Calculated properties

According to r²SCAN, substitutional Re on the Mo site (Re$_\text{Mo}$) in intermetallic Nb$_3$Mo$_3$AgAl (R3, No. 146) (8.33% Re doping) has an a-axis lattice constant of 7.211 Å, a c lattice constant of 8.778 Å, an average of the 14 shortest interatomic distances from the doping site of 2.941 Å and a volume change per atom of -0.412 %.
At the r²SCAN level, In3Ga2As2Sb3 (C2) shows an a-axis lattice constant of 6.192 Å, a b lattice parameter of 31.25 Å and a c lattice constant of 4.376 Å.
According to r²SCAN, substitutional Li on the Mg site (Li$_\text{Mg}$) (next to 1 Cu, 9 Mg and 2 Y) in intermetallic Mg$_{11}$YCu (C2/m, No. 12) (2.27% Li doping) has an a-axis lattice constant of 5.735 Å, a b lattice parameter of 14.25 Å, a c lattice constant of 7.542 Å, an average of the 12 shortest interatomic distances from the doping site of 3.115 Å and a volume change per atom of -0.265 %.
According to r²SCAN, substitutional As on the Te site (As$_\text{Te}$) in Cu$_2$CdGeSe$_2$Te$_2$ (Fmm2, No. 42) (1 out of 8) has an a-axis lattice constant of 8.343 Å, a b lattice parameter of 8.463 Å, a c lattice constant of 11.52 Å, an average of the 4 shortest interatomic distances from the doping site of 2.420 Å and a volume change per atom of -1.531 %.
According to r²SCAN, SrCaAgBi (F-43m) has an a-axis lattice constant of 7.837 Å.
At the r2SCAN+D3(BJ) level, InSb$_3$SeTe$_5$ (R3m, No. 160) shows an a-axis lattice constant of 4.223 Å and a c lattice constant of 60.59 Å.
In experiments on PbZrF6 (Cmme), the density is 5.9 g/cm³. According to r²SCAN, PbZrF6 (Fm-3m) has an a-axis lattice constant of 8.943 Å, a mass per unit volume of 3.830 g/cm3, a ⟨d$_{NN}$⟩ of 2.073 Å and a mean nearest-neighbour (NN) distance of lead for a coordination number of 6 of 2.453 Å.
At the r²SCAN level, substitutional P on the Se site (P$_\text{Se}$) in CuIn$_5$S$_4$Se$_4$ (P$\bar{4}$2m, No. 111) (1 out of 8) shows an a-axis lattice constant of 5.691 Å, a c lattice constant of 11.35 Å, an average of the 3 shortest interatomic distances from the doping site of 2.504 Å and a volume change per atom of -0.785 %.
At the r²SCAN level, NbPd3Zn2 (P4/mmm) shows an a-axis lattice constant of 2.865 Å and a c lattice constant of 10.70 Å.
At the r²SCAN level, intermetallic La$_3$InGa (Fmmm, No. 69) shows an a-axis lattice constant of 7.355 Å, a b lattice parameter of 9.700 Å, a c lattice constant of 17.04 Å, a mass per unit volume of 6.570 g/cm3, a ⟨d$_{NN}$⟩ of 3.141 Å and a mean nearest-neighbour (NN) distance of gallium for a coordination number of 8 of 3.210 Å.
At the r²SCAN level, substitutional As on the S site (As$_\text{S}$) in AgHgSBr (Pmma, No. 51) (1 out of 8) shows an a-axis lattice constant of 9.839 Å, a b lattice parameter of 4.558 Å, a c lattice constant of 9.820 Å, an average of the 4 shortest interatomic distances from the doping site of 2.538 Å and a volume change per atom of 1.270 %.
At the PBEsol level, a thin film exposing the (110) face of cesium rubidium scandium fluoride (Cs$_2$RbScF$_6$) (~13 Å thick, indexed on the ordered crystal's axes) shows an a-axis lattice constant of 6.596 Å, a b lattice parameter of 9.328 Å, a ⟨d$_{NN}$⟩ of 2.267 Å and a thickness excluding van der Waals radii of 12.07 Å.
At the r²SCAN level, Si substituting for P (site 4 of 4) in InGa6P7 (P1) (1 in 21) shows an a-axis lattice constant of 5.524 Å, a b lattice parameter of 6.767 Å, a c lattice constant of 8.720 Å, an average of the 4 shortest interatomic distances from the doping site of 2.379 Å and a volume change per atom of 0.407 %.
At the HSE06 level, Se substituting for S in GeS2 (I-42d) (1 in 32) shows an a-axis lattice constant of 5.742 Å, a c lattice constant of 9.029 Å, an average of the 2 shortest interatomic distances from the doping site of 2.350 Å and a volume change per atom of 0.531 %.
At the HSE06 level, substitutional Si on the Ge site (Si$_\text{Ge}$) in Sr$_2$AlGeAs (P$\bar{1}$, No. 2) (1 out of 6) shows an a-axis lattice constant of 4.278 Å, a b lattice parameter of 7.679 Å, a c lattice constant of 9.466 Å, an average of the 2 shortest interatomic distances from the doping site of 2.503 Å and a volume change per atom of -0.197 %.
According to PBEsol, lithium tetraselenophosphate (Pmn2$_1$, No. 31) has an a-axis lattice constant of 8.126 Å, a b lattice parameter of 6.856 Å, a c lattice constant of 6.491 Å, a mass per unit volume of 3.377 g/cm3, a ⟨d$_{NN}$⟩ of 2.320 Å and a mean nearest-neighbor distance d$_{NN}$(Se) of 2.215 Å.
At the r²SCAN level, calcium rhodium antimonide (CaRhSb$_2$) (R3m, No. 160) shows an a-axis lattice constant of 4.270 Å, a c lattice constant of 18.77 Å, a mass per unit volume of 6.495 g/cm3, a ⟨d$_{NN}$⟩ of 2.799 Å and a closest atom–atom distance of 2.665 Å.
According to r2SCAN+D3(BJ), substitutional Hg on the Ga site (Hg$_\text{Ga}$) (site 1 of 6) in Ga$_6$TeSe$_5$ (P3m1, No. 156) (1 out of 18) has an a-axis lattice constant of 3.837 Å, a c lattice constant of 23.92 Å, an average of the 4 shortest interatomic distances from the doping site of 2.629 Å and a volume change per atom of -0.170 %.
At the PBEsol level, substitutional Y on the Np site (Y$_\text{Np}$) in neptunium trihydride (P$\bar{3}$m1, No. 164) (1 out of 12) shows an a-axis lattice constant of 3.623 Å, a c lattice constant of 6.482 Å, an average of the 11 shortest interatomic distances from the doping site of 2.267 Å and a volume change per atom of 0.359 %.
At the r²SCAN level, KRhTe2 (R-3m) shows an a-axis lattice constant of 4.108 Å and a c lattice constant of 23.14 Å.
At the r²SCAN level, intermetallic MgSc$_2$Al$_9$ (P4/mmm, No. 123) shows an a-axis lattice constant of 4.088 Å and a c lattice constant of 12.30 Å.
Measurements on SrBi2O4 (C2/m) find a = 19.301, b = 4.356, c = 6.105 Å (X-ray powder diffraction, on the paper's own axes). At the r2SCAN+rVV10 level, strontium bismuth oxide (SrBi$_2$O$_4$) (C2/m, No. 12) shows an a-axis lattice constant of 19.22 Å, a b lattice parameter of 4.327 Å, a c lattice constant of 5.992 Å and a conventional unit-cell parameter β of 93.56 degrees.
According to r²SCAN, barium lanthanum niobium oxide (Ba$_2$LaNbO$_6$) (C2/m, No. 12) has an a-axis lattice constant of 10.53 Å, a b lattice parameter of 6.092 Å and a c lattice constant of 6.171 Å.
According to r²SCAN, substitutional Nb on the Ti site (Nb$_\text{Ti}$) in delta′-dititanium nitride (5% Nb doping) has an a-axis lattice constant of 4.140 Å, a c lattice constant of 8.849 Å, an average of the 3 shortest interatomic distances from the doping site of 2.145 Å and a volume change per atom of 0.483 %.